Calculated properties

At the SCAN+rVV10 level, the point defect Ga(As) in tetragonal Fe2SrPAs (I4mm) (1 out of 5) shows a substitution energy of 1.38 eV. At the DFT (PBEsol) level, the point defect V(Ge)× (next to 4 Si) in orthorhombic ordered Si0.5Ge0.25Sn0.25 (Pmm2) (relative to the pure elements, supercell of 32 atoms) shows a formation energy of 2.87 eV. At the rVV10 level, the point defect P(S) (site 1 of 3) in trigonal Pt4TiS3Se7 (P3m1) (1 out of 9) shows a density of states within about 0.4 eV of the Fermi level of 0.312 states/eV per atom. At the DFT-LDA level, monoclinic Pt4Co3Fe2 (001) (C2/m) (d_slab = 15.0 Å) shows a density of states within about 0.2 eV of the Fermi level of 1.120 states/eV per atom, a spin polarisation near the Fermi level of -56.52 % and a largest spin moment on one atom of 2.816 μB. At the PET-OMat-S (machine-learned potential) level, FeCuSb2Te2 (Pmc21) (remark: not the ground state) shows a formation energy of 0.12 eV per atom. At the r²SCAN+rVV10 level, rhombohedral ZrSnO3 (R-3) shows a formation energy of -2.71 eV per atom. At the HSE06 hybrid DFT level, Rb substituting for Ba in BaTi2HfO6 (Pmn21) (1 in 4) shows a theoretical widest gap near the Fermi level of 2.310 eV, a theoretical gap between filled and empty levels of 0.515 eV, a net spin moment of the cell of 7 μB and a largest spin moment on one atom of 0.741 μB. According to DFT-LDA, the (010) surface of Mn2Ag2AlS6 (C2/m) (5.1 Å film) has a density of states within about 0.2 eV of the Fermi level of 0.466 states/eV per atom, a spin polarisation near the Fermi level of 12.27 % and a largest spin moment on one atom of 3.436 μB. At the r²SCAN+rVV10 level, monoclinic InCo2Y2 (C2/c) shows a volume of 20.0 Å³ per atom. According to HSE06 hybrid DFT, tetragonal Ga3BP4 (P-4m2) has a theoretical widest gap near the Fermi level of 1.414 eV and a theoretical gap between filled and empty levels of 1.414 eV. At the HISS level, trigonal GaNiTlF6 (P312) shows a largest spin moment on one atom of 1.819 μB. At the r2SCAN meta-GGA level, ScV3Ru4 (P4/mmm) shows a volume of 13.9 Å³ per atom. According to HSE06 hybrid DFT, a thin (100)-oriented layer of GaPtMg2Sr (~9 Å thick, outermost Ga replaced by In) has a density of states within about 0.2 eV of the Fermi level of 0.460 states/eV per atom. At the HSEsol level, tetragonal Ru2Ti3 (101) (P4/mmm) (d_slab = 6.0 Å) shows a work function of 3.79 eV. At the MS0 level, a neutral H interstitial in Cs3H2Br (P-3m1) (24-atom cell) shows a net spin moment of the cell of 1 μB and a largest spin moment on one atom of 0.034 μB. At the PET-MAD-S 1.6 (machine-learned potential) level, monoclinic TlBeBr3 (C2/m) shows a volume of 29.8 Å³ per atom. At the r2SCAN meta-GGA level, the point defect Au(Zr) in lanthanum zirconium oxide pyrochlore (1 out of 8) shows a net spin moment of the cell of 1 μB and a largest spin moment on one atom of 0.362 μB. At the HSE06 hybrid DFT level, tetragonal WHf2Si2 (101) (P4/mbm) (d_slab = 13.0 Å) shows a theoretical band gap of 0.00 eV. According to r2SCAN meta-GGA, Sr2RhAgN (P4/mmm) has an elastic constant C33 of 275.6 GPa, an elastic constant C44 of 24.51 GPa, a Poisson's ratio (Hill average) of 0.282, a longitudinal speed of sound in a polycrystal of 4.410 km/s, a transverse speed of sound in a polycrystal of 2.432 km/s and an elastic Debye temperature of 287.0 K. According to SevenNet-l3i5 (machine-learned potential), LaCrS3 (Pnma) has a volume of 19.9 Å³ per atom. According to MACE-MPA-0 (machine-learned potential), hexagonal Mn6Ge2P (P-62m) has a volume of 12.9 Å³ per atom. According to HLE16, triclinic AgCuAs2O4 (P1) has a theoretical band gap of 2.94 eV. At the DFT-LDA level, the point defect Na(V) in cubic vanadium metal (Im-3m) (1 out of 32) (remark: doubtful: it includes the strain energy of another functional's geometry) shows a substitution energy of 3.84 eV. At the DFT-LDA level, monoclinic BiSO3F (010) (P2_1/m) (d_slab = 10.6 Å) (remark: doubtful: it includes the strain energy of another functional's geometry) shows a surface energy of 0.46 J/m². According to DFT (PBEsol), VCr2Mn (F-43m) has a density of states within about 0.4 eV of the Fermi level of 0.754 states/eV per atom, a spin polarisation near the Fermi level of -1.83 % and a largest spin moment on one atom of 0.128 μB. At the HSE06 hybrid DFT level, Sn substituting for Al in AlBiS2 (C2/m) (1 in 8) shows a density of states within about 0.4 eV of the Fermi level of 0.087 states/eV per atom. According to r2SCAN meta-GGA, the point defect V(Se)× (4-fold site) in triclinic MnTa2Se4 (P-1) (28-site supercell) has a density of states within about 0.4 eV of the Fermi level of 0.308 states/eV per atom, a spin polarisation near the Fermi level of -7.54 %, a net spin moment of the cell of 0.192 μB and a largest spin moment on one atom of 4.186 μB. According to r²SCAN+rVV10, a two-dimensional structure of rhombohedral SiSbTe3 (R-3) (1L) has a theoretical smallest direct gap of 1.576 eV. As measured, bulk SiSbTe3 (R-3) has a band gap of 0.6 eV (powder, optical absorption edge). At the r2SCAN meta-GGA level, the point defect Zn(Al) in trigonal Al2TaSr3O9 (P-3m1) (1 out of 6) shows a lattice constant a of 5.481 Å, a lattice constant c of 6.767 Å, a mean distance from the doped site to its 6 nearest neighbours of 2.020 Å and a change in volume per atom of 1.653 %. At the r2SCAN meta-GGA level, a thin (100)-oriented layer of CoMnBaP2 (~8 Å thick, outermost Mn replaced by Ti) shows a density of states within about 0.2 eV of the Fermi level of 0.346 states/eV per atom, a spin polarisation near the Fermi level of 6.26 % and a largest spin moment on one atom of 2.867 μB. At the vdW-DF-cx level, cubic GaFe6Ge (Fm-3m) shows a density of states within about 0.4 eV of the Fermi level of 0.705 states/eV per atom, a spin polarisation near the Fermi level of -42.91 % and a largest spin moment on one atom of 2.240 μB. According to DFT (PBEsol), the point defect As(Al)× (next to 1 As and 3 P) in monoclinic ordered AlP0.5As0.5 (C2) (36-site supercell) has a theoretical widest gap near the Fermi level of 0.291 eV and a theoretical gap between filled and empty levels of 0.000 eV.